orthorhombic Cr<sub>3</sub>Ir<sub>13</sub> [Amm2, No. 38] / r²SCAN / volume: 14.0 Å^3/atom
hexagonal TiTaAl [P6<sub>3</sub>/mmc, No. 194] / EAM (force field) / volume: 18.2 Å^3/atom
monoclinic GeCl<sub>3</sub>F<sub>3</sub>Si [C2/m, No. 12], at a pressure of 4 GPa / r2SCAN+rVV10+SOC / volume: 18.7 Å^3/atom
rock-salt CaO [Fm-3m] / rev-vdW-DF2 / volume: 14.0 Å^3/atom; vs lab value: volume 13.95 Å³/atom (298 K, diffraction)